Calculated properties

r²SCAN predicts that Na2Cu2PaSe4 in C2/m has an atomic volume of 23 Å³ per atom.
r2SCAN+rVV10 gives ZrAt₂ in P2₁/m an atomic volume of 35 Å³ per atom.
r²SCAN predicts that V₂CrRu in P4/mmm has an atomic volume of 13 Å³ per atom.
r²SCAN gives Ti₅AuZn₄ in Pmmm an atomic volume of 16 Å³ per atom.
r²SCAN predicts that Ba₆In₂N in Fm3̄m has an atomic volume of 40 Å³ per atom.
r²SCAN predicts that Co5Zn3 in Cmmm has an atomic volume of 12 Å³ per atom.
r²SCAN predicts that TbFe₂B₂ in I4/mmm has an atomic volume of 12 Å³ per atom.
r²SCAN predicts that La8Co3Ni2 in C2/m has an atomic volume of 29 Å³ per atom.
r2SCAN+rVV10 predicts that C₁₂H₁₁BrO₄S in P1̄ has an atomic volume of 10 Å³ per atom.
r2SCAN+rVV10 gives BaAg2GeSe2S2 in Fmm2 an atomic volume of 25 Å³ per atom.
r2SCAN+U+rVV10 predicts that V₃OF₁₁ in P1 has an atomic volume of 12 Å³ per atom.
r2SCAN+rVV10 gives Cs₆TcP₄ in P6₃mc an atomic volume of 39 Å³ per atom.
r²SCAN gives Fe₆GeSi in P4/mmm an atomic volume of 12 Å³ per atom.
r²SCAN gives Y₂ScMgO in P4/mmm an atomic volume of 21 Å³ per atom.
r²SCAN gives BaFe₃As₃ in P2₁/m an atomic volume of 21 Å³ per atom.
r²SCAN predicts that La₂Ni₃PdP₄ in P4̄m2 has an atomic volume of 16 Å³ per atom.
r2SCAN+rVV10 predicts that Sr₂Ag₂BiAs in P6̄m2 has an atomic volume of 27 Å³ per atom.
r2SCAN+U gives Cu₃AuF₈ in P1̄ an atomic volume of 13 Å³ per atom.
r²SCAN gives La7Ru4C9 in C2/m an atomic volume of 18 Å³ per atom.
r²SCAN gives SrAuAs₂ in Cmcm an atomic volume of 24 Å³ per atom.
r²SCAN gives TiFe₂Pt₃ in Pmmm an atomic volume of 14 Å³ per atom.
r²SCAN predicts that ScPtCuAl in F4̄3m has an atomic volume of 15 Å³ per atom.
r²SCAN gives Hf₃Fe₂Ga₆ in Pmmn an atomic volume of 16 Å³ per atom.
r²SCAN predicts that LaPdSn₅ in P4/mmm has an atomic volume of 26 Å³ per atom.
r²SCAN gives CaLaMg₂Ni in P4/mmm an atomic volume of 27 Å³ per atom.
r2SCAN+rVV10 gives K₃Te₂S in P6̄2m an atomic volume of 38 Å³ per atom.
r2SCAN+U predicts that Rb₃WI₂F₆ in C2/m has an atomic volume of 33 Å³ per atom.
r²SCAN predicts that ScAgZn₁₁ in C2/m has an atomic volume of 15 Å³ per atom.
r²SCAN predicts that SrPtZn₄ in P6̄m2 has an atomic volume of 18 Å³ per atom.
r2SCAN+U+rVV10 predicts that KBa₂CrCl₈ in P1̄ has an atomic volume of 27 Å³ per atom.
r²SCAN predicts that Y₃AuAl₃Sn₂ in P6̄2m has an atomic volume of 22 Å³ per atom.
Experimentally, ScIr (Pm-3m) has a volume of 16.48 Å³/atom (diffraction). r²SCAN gives B2 ScIr in Pm3̄m an atomic volume of 17 Å³ per atom.